DFT results

Q: What does PET-OMAD-S (machine-learned potential) give for MgZn6In [P-6m2, hexagonal] (remark: without LO-TO splitting)?
A: The top optical phonon is 261 cm-1.

Q: What does DFT-r2SCAN give for Ba4Pd4Te3Se [Imm2, orthorhombic] (remark: without LO-TO splitting)?
A: The top optical phonon is 160 cm-1.

Q: What does DFT-r2SCAN give for ordered Cd0.5Hg0.5S [I-42d, tetragonal] (remark: without LO-TO splitting)?
A: The top optical phonon is 283 cm-1.

Task: estimate the DFT-r2SCAN result for Rb2Cd2SnTe4 [C2/m, monoclinic] (remark: without LO-TO splitting).
Answer: top optical phonon 162 cm-1

Q: What does DFT-PBEsol give for TiNb2CN2 [Cm, monoclinic] (remark: without LO-TO splitting)?
A: The top optical phonon is 642 cm-1.

Q: What does DFT-r2SCAN give for Mo3Pb [Pm-3n, cubic] (remark: without LO-TO splitting)?
A: The top optical phonon is 213 cm-1.

Task: estimate the DFT-r2SCAN result for In3Al3N2Sb4 [P3m1, trigonal] (remark: without LO-TO splitting).
Answer: top optical phonon 686 cm-1

Q: What does HSE06+D3(BJ) give for In2S2BrI [Pmm2, orthorhombic] (remark: without LO-TO splitting)?
A: The top optical phonon is 338 cm-1.

Q: What does DFT-r2SCAN give for Be2PbZnTe4 [P3m1, trigonal] (using the Be2HgZnTe4 cell parameters) (remark: without LO-TO splitting)?
A: The top optical phonon is 488 cm-1.

Q: What does PET-MAD-S 1.6 (machine-learned potential) give for Nb6VAl [Cmmm, orthorhombic] (remark: without LO-TO splitting)?
A: The top optical phonon is 331 cm-1.

Q: What does r²SCAN+D4 give for rock-salt CaO [Fm-3m] (+1.8% shear strain between [110] and [001]) (remark: without LO-TO splitting)?
A: The top optical phonon is 289 cm-1.
As measured, unstrained CaO (Fm-3m) has a highest zone-centre phonon of 311 cm⁻¹.

Q: What does DFT-PBEsol give for gamma-Mg2SiO4 (under biaxial strain of +2% in the (110) plane) (remark: without LO-TO splitting)?
A: The top optical phonon is 788 cm-1.
In the lab, unstrained Mg2SiO4 (Fd-3m) shows a highest zone-centre phonon of 834 cm⁻¹ (Raman).

Task: estimate the PET-OMAD-S (machine-learned potential) result for Sr2PtPd [Fm-3m] (remark: without LO-TO splitting).
Answer: top optical phonon 139 cm-1

Q: What does PET-OMAD-S (machine-learned potential) give for Ca2MgTe3 [P-3m1, trigonal] (remark: without LO-TO splitting)?
A: The top optical phonon is 250 cm-1.

Task: estimate the DFT-PBEsol result for LiYTe2 [P3m1] (remark: without LO-TO splitting).
Answer: top optical phonon 329 cm-1

Q: What does HSEsol+SOC give for NiAs-type PtSn [P6_3/mmc, hexagonal] (under biaxial strain of +1.6% in the (11-20) plane) (remark: without LO-TO splitting)?
A: The top optical phonon is 187 cm-1.

Q: What does DFT-PBEsol give for L12 Fe3Ge (under uniaxial strain of -3% in the [111] direction) (remark: without LO-TO splitting)?
A: The top optical phonon is 305 cm-1.

Task: estimate the DFT-PBEsol result for MgCdBe4Te6 [P3m1] (remark: without LO-TO splitting).
Answer: top optical phonon 496 cm-1

Task: estimate the DFT-PBEsol result for In3Al2AsSb4 [R3m, rhombohedral] ((10-10) biaxial strain, ε_∥ = +2%, ε_⊥ = 0) (remark: without LO-TO splitting).
Answer: top optical phonon 329 cm-1

Q: What does DFT-HSE06 give for Ag2InGaO4 [P-3m1, trigonal] (remark: without LO-TO splitting)?
A: The top optical phonon is 675 cm-1.

Task: estimate the PET-OMAD-S (machine-learned potential) result for Mg2HgZnTe4 [Pmm2, orthorhombic] (using the Cd2HgZnTe4 cell parameters) (remark: without LO-TO splitting).
Answer: top optical phonon 254 cm-1

Q: What does PET-OMat-S (machine-learned potential) give for Ba5Mg [P4/mmm, tetragonal] (remark: without LO-TO splitting)?
A: The top optical phonon is 145 cm-1.

Task: estimate the DFT-PBEsol result for Sr2Ca2Bi2S [I4/mmm, tetragonal] (under uniaxial strain of -3% in the [001] direction) (remark: without LO-TO splitting).
Answer: top optical phonon 387 cm-1

Task: estimate the DFT-r2SCAN result for anti-CdI2-type Ta2C (applied [11-20]–[1-100] shear of +2.4%) (remark: without LO-TO splitting).
Answer: top optical phonon 673 cm-1

Q: What does DFT-PBEsol give for Ba4Te3O [Pm-3m, cubic] (remark: without LO-TO splitting)?
A: The top optical phonon is 132 cm-1.

Task: estimate the rVV10 result for CrPd3 [Pm-3m, cubic] (using the CrRh3 cell parameters) (remark: without LO-TO splitting).
Answer: top optical phonon 258 cm-1

Task: estimate the DFT-PBEsol result for Si2CN4 [Aea2, orthorhombic] (applied [001]–[100] shear of +1.5%) (remark: without LO-TO splitting).
Answer: top optical phonon 2307 cm-1

Task: estimate the DFT-r2SCAN result for WFe [Cmmm, orthorhombic] (remark: without LO-TO splitting).
Answer: top optical phonon 254 cm-1

Q: What does PET-MAD-S 1.6 (machine-learned potential) give for VNbWC3 [I4mm, tetragonal] (remark: without LO-TO splitting)?
A: The top optical phonon is 719 cm-1.

Task: estimate the DFT-PBEsol result for SrPt3Ga4 [P4/mmm, tetragonal] (remark: without LO-TO splitting).
Answer: top optical phonon 200 cm-1

Q: What does DFT-PBEsol give for Mg2ZnO3 [Immm, orthorhombic] (P = 8 GPa) (remark: without LO-TO splitting)?
A: The top optical phonon is 517 cm-1.

Task: estimate the PET-OMat-S (machine-learned potential) result for BaFCl [P4/nmm, tetragonal] (using the EuFCl cell parameters) (remark: without LO-TO splitting).
Answer: top optical phonon 342 cm-1